Computed values

Task: estimate the DFT-r2SCAN result for recoil-free γ-ray resonance absorption by iridium-193 in CuIrZn [C2/m].
Answer: quadrupole splitting (QS) at the Ir site -1.57 mm/s, Ir-site V_zz -9.38 ×10²¹ V/m² and η_Q(Ir) 0.74

Task: estimate the r²SCAN + SOC result for valence-band holes in 33R-CSi.
Answer: maximum PF/τ at 300 K 11 ×10¹⁰ W/(m K² s) and maximum PF/τ at 600 K 30 ×10¹⁰ W/(m K² s)

Task: estimate the r²SCAN with HSE06 band edges result for the point defect Sb(Ge) in GeMg6O8 [Fm-3m].
Answer: number of unpaired spins in charge state -1 0.00

Task: estimate the DFT-r2SCAN result for I2MgO6 [P2_1].
Answer: Mg RMS displacement per axis at 298 K 0.096 Å, I RMS displacement per axis at 298 K 0.087 Å and O RMS displacement per axis at 298 K 0.117 Å

Q: What does DFT-r2SCAN give for CaRhPt [Imma]?
A: The Pt-site V_zz is -22.7 ×10²¹ V/m² and the η_Q(Pt) is 0.11.

Q: What does DFT-r2SCAN give for the a-Ti0.7Hf0.3O2/InSb interface (remark: a learned potential made the glass; this method failed its lab check)?
A: The gate dielectric density is 4.977 g/cm3 and the optical dielectric constant of the insulator is 4.516.

Task: estimate the r²SCAN shifted to the HSE06 gap result for Ca3F2Sn [Cmcm].
Answer: α_direct at λ = 589 nm 62 per μm

Task: estimate the DFT-HSE06 result for Ca3NbO6 [R-3].
Answer: largest unsigned sphere-projected magnetic moment among oxygen sites 0.23 μ_B

Task: estimate the GW (G₀W₀@r²SCAN) result for H7LaMg2 [P4_12_12].
Answer: calculated bandgap 4.15 eV

As measured, GeO2 (P42/mnm) has a thermal conductivity of 52.9 W/(m K) (film, 1100 nm, along c, 300 K, time-domain thermoreflectance).
Q: What does DFT-r2SCAN give for GeO2 [Ama2] (at 300 K)?
A: The κ_L along a is 6.4 W/(m·K), the κ_lat (b axis) is 5.6 W/(m·K) and the LTC along the c-axis is 12 W/(m·K).

Q: What does r²SCAN+rVV10 give for AlH4KO14P4 [P-1] (at 300 K)?
A: The frequency below which phonons contribute 90% of κ_L is 260 cm^-1.

Q: What does r²SCAN with HSE06 band edges give for the point defect Al(Hf) in F5HfRb [Cmce] (in the growth that favours it most)?
A: The formation energy at the VBM for charge state 0 is 1.56 eV and the formation energy at the VBM for charge state -1 is 4.59 eV.